Computed values

Formula; Symmetry; Case; experimental value; Theory; Remark; Result
Al7 As6 In1 P2; Pm; -; -; DSH; -; "calculated widest band gap in the vicinity of the Fermi level 2.228 eV; calculated highest occupied to lowest unoccupied eigenvalue gap 2.228 eV"
calcium metagermanate; C2/c; neutral calcium interstitial (Ca_i), 40-site supercell; -; SOGGA; -; "calculated widest band gap in the vicinity of the Fermi level 2.505 eV; calculated highest occupied to lowest unoccupied eigenvalue gap 2.505 eV"
Mo3 Se6 Te2 W1; Pm; -; -; PBE0; -; "calculated widest band gap in the vicinity of the Fermi level 1.581 eV; calculated highest occupied to lowest unoccupied eigenvalue gap 1.581 eV"
SrSn2Te3; Pmc21; neutral Sn vacancy (6-fold site), 24-atom cell; -; TASK; -; "calculated widest band gap in the vicinity of the Fermi level 1.428 eV; calculated highest occupied to lowest unoccupied eigenvalue gap 0.000 eV"
B1 In3 N4; P-43m; neutral hydrogen in an interstitial position (H_i), 64-site supercell; -; HSE06; -; "calculated widest band gap in the vicinity of the Fermi level 0.677 eV; calculated highest occupied to lowest unoccupied eigenvalue gap 0.000 eV"
Cd1 S6 Te2 Zn7; Cm; selenium substitutional on tellurium (SeTe) (next to 1 Cd and 3 Zn), 1/4 substitution; -; HSE06; -; "calculated widest band gap in the vicinity of the Fermi level 1.879 eV; calculated highest occupied to lowest unoccupied eigenvalue gap 1.879 eV"
HgZnSe2; P1; neutral Zn-on-Hg antisite (site 1 of 2), 32-atom cell; -; GW (G₀W₀@r2SCAN); -; "calculated widest band gap in the vicinity of the Fermi level 0.773 eV; calculated highest occupied to lowest unoccupied eigenvalue gap 0.773 eV"
Rb2SiAs2; Ibam; -; -; B3LYP; -; "calculated widest band gap in the vicinity of the Fermi level 2.131 eV; calculated highest occupied to lowest unoccupied eigenvalue gap 2.131 eV"
Ga2 Mn1 O8 W1; Cmmm; -; -; HISS; -; "calculated widest band gap in the vicinity of the Fermi level 2.680 eV; calculated highest occupied to lowest unoccupied eigenvalue gap 2.680 eV; maximum site-projected spin moment 2.744 Bohr magnetons"
Ga2Al3P5; I-4m2; Ge substituting for P (site 1 of 3), 1 in 25; -; PBEsol+D3(BJ); -; "calculated widest band gap in the vicinity of the Fermi level 1.266 eV; calculated highest occupied to lowest unoccupied eigenvalue gap 0.000 eV"
tetragonal lead titanium oxide; -; rhenium substitutional on lead (RePb), 1/8 substitution; -; optB88-vdW; -; "calculated widest band gap in the vicinity of the Fermi level 0.702 eV; calculated highest occupied to lowest unoccupied eigenvalue gap 0.194 eV"
Mg2 Pb4 S5 Se1; Pmm2; -; -; r²SCAN; -; "calculated widest band gap in the vicinity of the Fermi level 0.880 eV; calculated highest occupied to lowest unoccupied eigenvalue gap 0.880 eV"
huntite-type ErAl3B4O12; -; -; -; RS-DDH; doubtful; "calculated widest band gap in the vicinity of the Fermi level 6.581 eV; calculated highest occupied to lowest unoccupied eigenvalue gap 6.581 eV"
Ca2 Cr1 O6 Ta1; C2/m; titanium substitutional on chromium (TiCr), 1/4 substitution; -; r²SCAN; "not the ground state; doubtful: the moment doesn't fit the electron count, so bands are partly filled on this k-mesh"; "calculated widest band gap in the vicinity of the Fermi level 2.004 eV; calculated highest occupied to lowest unoccupied eigenvalue gap 0.000 eV"
orthorhombic beryllium silicon nitride; Pna2_1; selenium substitutional on beryllium (SeBe), x_Se = 25%; -; HSE06; -; "calculated widest band gap in the vicinity of the Fermi level 2.536 eV; calculated highest occupied to lowest unoccupied eigenvalue gap 2.536 eV"
ordered Sn0.0625Si0.4375Ge0.5; P3m1; -; -; HSE06; -; "calculated widest band gap in the vicinity of the Fermi level 0.745 eV; calculated highest occupied to lowest unoccupied eigenvalue gap 0.745 eV"
As3 Cd1 Cs1 Mg3; Pmm2; neutral magnesium-on-cadmium antisite (MgCd), 32-site supercell; -; evGW0@PBEsol; -; "calculated widest band gap in the vicinity of the Fermi level 1.608 eV; calculated highest occupied to lowest unoccupied eigenvalue gap 1.608 eV"
wolframite-type gallium orthotantalate; -; platinum substitutional on gallium (PtGa), 1/4 substitution; undoped GaTaO4 (P2/c): band gap = 4.61 eV (powder, diffuse reflectance); SCAN0; doubtful; calculated widest band gap in the vicinity of the Fermi level 2.376 eV
wurtzite ZnS; P63mc; Pd substituting for Zn, 1 in 18; undoped ZnS (2H, P63mc): band gap = 3.91 eV (2 K, gap at Gamma); GGA-PBEsol; -; "calculated widest band gap in the vicinity of the Fermi level 1.369 eV; calculated highest occupied to lowest unoccupied eigenvalue gap 0.000 eV"
As7 Ga1 In6; P1; tellurium substitutional on arsenic (TeAs) (site 3 of 4), 1/14 substitution; -; HSE06; -; "calculated widest band gap in the vicinity of the Fermi level 0.275 eV; calculated highest occupied to lowest unoccupied eigenvalue gap 0.000 eV"
Sc1 Se3 Si1; -; thallium substitutional on silicon (TlSi) in a sheet, 1/8 substitution; -; LDA; doubtful; calculated widest band gap in the vicinity of the Fermi level 0.513 eV
Ge3 Se5 Sn3 Te1; P3m1; neutral germanium-on-tin antisite (GeSn) (site 2 of 3), 36-site supercell; -; AM05; -; "calculated widest band gap in the vicinity of the Fermi level 0.227 eV; calculated highest occupied to lowest unoccupied eigenvalue gap 0.227 eV"
Br6 Cs1 Na1 Pb2; R3; neutral vacant lead site (VPb) (site 2 of 2), 40-site supercell; -; DD-r2SCANH; doubtful: the k-mesh, or the interpolation on it, may be too coarse; "calculated widest band gap in the vicinity of the Fermi level 3.434 eV; M_tot per cell 2 Bohr magnetons; maximum site-projected spin moment 0.193 Bohr magnetons"
silicon(IV) selenide; P2_1/c; sulfur substitutional on selenium (SSe) (site 3 of 4), 1/32 substitution; undoped SiSe2 (phase not stated): band gap = 2.4 eV; LDA; -; "calculated widest band gap in the vicinity of the Fermi level 2.125 eV; calculated highest occupied to lowest unoccupied eigenvalue gap 2.125 eV"